First-principles data

ErPt₅ (P6/mmm) by WC (remark: doubtful) -> electronic DOS in a window of about ±0.2 eV centered on the Fermi energy 1.365 states/eV per atom
cubic Hf3N4 (I-43d), +1.5% uniaxial strain along [110] by DFT-LDA -> calculated bandgap energy 0.87 eV; vs expt.: unstrained Hf3N4 (I-43d): band gap 1.8 eV (at an unstated temperature, by x-ray absorption and emission)
TiAuAl (F4̄3m) by PET-OMAD-S (machine-learned potential) (remark: without LO-TO splitting) -> ω_max(Γ) 283 cm-1
tetragonal lanthanum vanadate (I4₁/amd), 4.5 GPa by CHGNet 0.3.0 (machine-learned potential) -> V/N 14.9 A^3/atom; vs expt.: LaVO4 (P21/c) at ambient pressure: volume 13.91 Å³/atom (diffraction)
Cr₃Ge (Pm3̄m) by DFT-LDA -> electronic DOS in a window of about ±0.2 eV centered on the Fermi energy 1.415 states/eV per atom, mean magnitude of the group velocity on the Fermi surface 2.348 10⁵ m/s
Co₄PtAl₅ (P4/mmm), sheared by +1.12% between the [110] and [001] axes by HSE12s+SOC -> electronic DOS in a window of about ±0.2 eV centered on the Fermi energy 0.131 states/eV per atom, elastic strain energy 0.244 meV atom⁻¹, shear stress 1.418 GPa
SrMgSi₄ (P6/mmm) by PBEsol+D3 -> ΔHf -0.19 eV/atom
PdAuIn2 (P4/mmm) by vdW-DF3-opt2 -> lowest ω_opt(Γ) (< 0 if imaginary) 54.56 cm-1
Pt₃Zn (I4/mmm), in the unit cell of Ir₃Zn by HSE -> electronic DOS in a window of about ±0.2 eV centered on the Fermi energy 0.754 states/eV per atom, mean magnitude of the group velocity on the Fermi surface 3.776 10⁵ m/s
Au₄GaAl₃ (P4/mmm), in the unit cell of Rh₄GaAl₃ by AM05 -> electronic DOS in a window of about ±0.2 eV centered on the Fermi energy 0.294 states/eV per atom
lithium tetraselenophosphate (I4̄2m) by HSE -> calculated Eg (direct) 2.981 eV, orientationally averaged effective hole mass (harmonic average) 1.020 m₀
HfZr5As8 (I-4) by GGA-PBEsol -> incompressibility 127 GPa
Nb₂MoRu (Fm3̄m) by r²SCAN -> electron-phonon coupling constant λ 0.266, mean free path of electrons at 300 K 16.67 nm
Pb3HgSTe3 (Pm) by r2SCAN-L -> ΔHf -0.35 eV/atom
lanthanum fluorosulfide (P6̄m2) by PET-MAD-S 1.6 (machine-learned potential) -> V/N 19.8 A^3/atom; vs expt.: LaSF (P4/nmm): volume 18.96 Å³/atom (diffraction)
cubic sodium antimonide, [001] axis strained uniaxially by +1% by GGA-PBEsol -> V/N 25.7 A^3/atom; vs expt.: unstrained Na3Sb (P63/mmc): volume 29.48 Å³/atom (diffraction)
RuRh3Au4 (C222) by PET-OMat-S (machine-learned potential) -> S-wave velocity of the polycrystalline material 1.898 km/s, Debye temperature derived from elastic moduli 252.9 K
Cs₄H₄TeSSe₂ (Cm) by r²SCAN -> orientationally averaged effective hole mass (harmonic average) 1.079 m₀, Voigt–Reuss–Hill shear modulus 3.71 GPa, Hill-averaged Young's modulus 9.82 GPa, maximum zone-centre phonon frequency ω_max of the modelled cell 2651 cm-1, VRH Poisson's ratio 0.325, polycrystalline P-wave velocity 2.065 km/s
Mg₂CdZn₃Te₆ (P3m1), ε_biax = +2.4% in the (0001) plane by GGA-PBEsol -> lowest ω_opt(Γ) (< 0 if imaginary) 21.44 cm-1
PdNiCuIn (P1̄) by r²SCAN -> maximum zone-centre phonon frequency ω_max of the modelled cell 231.3 cm-1
TiVSi (P4/nmm) by r²SCAN -> V/N 14.4 A^3/atom
IrAl₂ (Fm3̄m) by RPA@r2SCAN -> ΔHf -0.71 eV/atom
Mo₂RhCo (Pmmm) by GGA-PBEsol -> S-wave velocity of the polycrystalline material 3.523 km/s, Debye temperature derived from elastic moduli 492.7 K
Ba₂ZrGeO₆ (Fm3̄m) by GGA-PBEsol -> V/N 13.1 A^3/atom